formula, space group, experiment, theory, VRH Poisson's ratio, longitudinal wave speed cL in a polycrystal [km/s], transverse elastic wave velocity in the polycrystal [km/s], elastic-constant Debye temperature TD [K]
tetragonal FeMo5Ge2, P-4m2, -, DFT-PBEsol, 0.306, 6.188, 3.273, 448.7
cubic Ti6ZnGa, Pm-3, -, HSEsol, 0.241, 6.524, 3.812, 503.8
cubic Mg7Ga, Fm-3m, -, SOGGA, 0.276, 5.469, 3.044, 363.4
rock-salt sodium chloride, Fm-3m, "Poisson's ratio = 0.253 (295 K, Voigt-Reuss-Hill average of measured elastic constants), longitudinal speed of sound = 4.63 km/s (298 K), transverse speed of sound = 2.603 km/s (rock salt, 295 K, Hill average of measured single-crystal constants, ultrasonic pulse), Debye temperature = 281 K (rock salt)", DFT-PBEsol, 0.254, 4.589, 2.634, 310.6
Ba2LuAuO6, Fm-3m, -, DFT-PBEsol, 0.259, 5.473, 3.123, 427.4
Au3TlTiS4, P-43m, -, PET-OMat-S (machine-learned potential), 0.400, 2.843, 1.163, 133.0
tetragonal RuPdNi2, P4/mmm, -, DFT-HSE06, 0.326, 5.697, 2.897, 418.8
cubic Zr3TaN, Pm-3m, -, DFT-PBEsol, 0.279, 5.653, 3.132, 399.3
zinc-blende GeC, F-43m, -, DFT-PBEsol, 0.178, 8.114, 5.080, 730.1
vacancy-ordered double perovskite cesium hexachloroplumbate(IV), -, -, DFT-PBEsol, 0.273, 2.162, 1.207, 126.8
NbIrSi, F-43m, -, PBE0+SOC, 0.307, 5.964, 3.145, 406.6
cubic NbRuMo2, F-43m, -, DFT-HSE06, 0.317, 6.420, 3.326, 445.5